{"compound": "AgGaGeSe4", "space_group": "I-4", "method": "r2SCAN+D3(BJ)", "atomic volume [A^3/atom]": 24.8}
{"compound": "In4Sb3P", "space_group": "Cm", "system": "uniaxial [001] strain of +2%", "method": "PBEsol", "frequency of the lowest Γ-point optical mode (negative values denote imaginary frequencies) [1/cm]": 26.79}
{"compound": "Zr3W2AlC2", "space_group": "P3m1", "method": "RPA@r2SCAN", "enthalpy of formation [eV atom⁻¹]": -0.25}
{"compound": "CoAg5", "space_group": "Cmmm", "method": "r2SCAN", "remark": "not the ground state", "frequency of the lowest Γ-point optical mode (negative values denote imaginary frequencies) [1/cm]": 81.51}
{"compound": "Cs2KH6N3", "space_group": "Cm", "method": "LDA", "remark": "doubtful", "hole effective mass (harmonic mean over directions) [mₑ]": 3.399}
{"compound": "NbAs", "space_group": "I4_1md", "system": "+1.8% shear, axes [100] and [001]", "method": "N12", "remark": "without LO-TO splitting", "ω_max(Γ) [1/cm]": 286, "experiment": "NbAs (I41md): highest zone-centre phonon 268 cm⁻¹ (at room temperature, by Raman spectroscopy, on a single crystal)"}
{"compound": "PtAu", "space_group": "Pmma", "method": "LDA", "mean density of states in a window of roughly ±0.2 eV centred on E_F [states/eV per atom]": 0.808, "mean magnitude of the group velocity on the Fermi surface [10⁵ m/s]": 4.353}
{"compound": "LiTlZrF6", "space_group": "P312", "system": "(0001) in-plane biaxial strain of -3%", "method": "PBEsol", "static dielectric constant κ": 9.8}
{"compound": "CsAgS", "space_group": "P4/nmm", "method": "r2SCAN", "calculated E_gap [eV]": 1.37}
{"compound": "SrCu3O4", "space_group": "Cmmm", "system": "uniaxial [010] strain of -1.5%", "method": "r2SCAN", "total magnetic moment per atom [μB/atom]": 0.12}
{"compound": "PtTe", "space_group": "P4_2/mmc", "method": "PBEsol", "atomic volume [A^3/atom]": 26.1, "experiment": "PtTe (P63/mmc): volume 19.93 Å³/atom (diffraction)"}
{"compound": "antiperovskite Ni3CuN", "method": "HSE06", "frequency of the lowest Γ-point optical mode (negative values denote imaginary frequencies) [1/cm]": 165.1}
{"compound": "CaPtAgGe2", "space_group": "I-4m2", "method": "r2SCAN", "K_0 [GPa]": 93}
{"compound": "B2PSb", "space_group": "R3m", "system": "(11-20) plane strained biaxially by +4.5%, remaining dimensions unchanged", "method": "HSE06", "calculated smallest direct gap [eV]": 1.612}
{"compound": "Sc2MnNbO7", "space_group": "Cm", "method": "vdW-DF-cx", "remark": "doubtful", "conduction-band effective mass [mₑ]": 5.76}
{"compound": "Ga2AlB3N2P4", "space_group": "Cm", "method": "HSE06", "calculated E_gap [eV]": 1.06}
{"compound": "Zn4S2SeTe", "space_group": "Pm", "method": "PBEsol", "remark": "doubtful", "orientationally averaged electronic relative permittivity ε_r,∞": 7.139, "mean long-wavelength refractive index": 2.672}
{"compound": "H6O2ICl", "space_group": "R3m", "system": "-3% biaxial strain in the (0001) plane, other dimensions held", "method": "PET-MAD-S 1.6+D3(BJ) (machine-learned potential)", "frequency of the lowest Γ-point optical mode (negative values denote imaginary frequencies) [1/cm]": 78.22}
{"compound": "Cs4TeSeS4", "space_group": "Cm", "method": "r2SCAN+D3(BJ)-ATM", "atomic volume [A^3/atom]": 35.5}
{"compound": "1T-PtSe2", "space_group": "P-3m1", "system": "+0.5% uniaxial strain along [11-20]", "method": "vdW-DF2", "atomic volume [A^3/atom]": 25.1, "experiment": "unstrained PtSe2 (P-3m1): volume 20.18 Å³/atom (diffraction)"}
{"compound": "Mo2TiSi3", "space_group": "Amm2", "system": "uniaxial [010] strain of -0.75%", "method": "rev-vdW-DF2", "atomic volume [A^3/atom]": 14.2}
{"compound": "W2Ru3Al3", "space_group": "P-6m2", "method": "HSE06", "atomic volume [A^3/atom]": 14.3}
{"compound": "Hf3TiC4", "space_group": "Pmmm", "method": "PET-OMat-S (machine-learned potential)", "remark": "without LO-TO splitting", "ω_max(Γ) [1/cm]": 693}
{"compound": "Sc8Zr2MgZn", "space_group": "I4/mmm", "method": "r2SCAN", "remark": "without LO-TO splitting", "ω_max(Γ) [1/cm]": 291}
{"compound": "Nb2AuC", "space_group": "R-3m", "system": "+1.5% biaxial strain in the (10-10) plane", "method": "PBEsol", "remark": "without LO-TO splitting", "ω_max(Γ) [1/cm]": 671}
{"compound": "Cu3In", "space_group": "Pm-3m", "method": "PBEsol", "ρ(300 K) [micro-ohm cm]": 5.0}
{"compound": "Y2In2GaN5", "space_group": "R-3m", "system": "(10-10) in-plane biaxial strain of -2.25%", "method": "r2SCAN+SOC", "atomic volume [A^3/atom]": 12.4}
{"compound": "cubic SnTe", "system": "-2.25% [001] uniaxial strain, lateral dimensions fixed", "method": "LDA", "frequency of the lowest Γ-point optical mode (negative values denote imaginary frequencies) [1/cm]": 31.20}
{"compound": "HfZrTiN2", "space_group": "R3m", "method": "PBEsol+DMFT", "max. long-lived d moment (PM state) [μB]": 0.073, "maximum short-time (τ = 0) d-shell moment [μB]": 1.489, "quasiparticle mass enhancement 1/Z": 1.074}
{"compound": "Ga3P2Sb", "space_group": "I-4m2", "system": "(001) in-plane biaxial strain of +0.8%", "method": "r2SCAN", "(001) out-of-plane strain [%]": -0.689}
{"compound": "lithium niobite (LiNbO2)", "method": "PET-OMat-S+D3(BJ) (machine-learned potential)", "frequency of the lowest Γ-point optical mode (negative values denote imaginary frequencies) [1/cm]": 64.81}
{"compound": "ScPd2Cu", "space_group": "P4/mmm", "method": "PBEsol", "K_0 [GPa]": 157}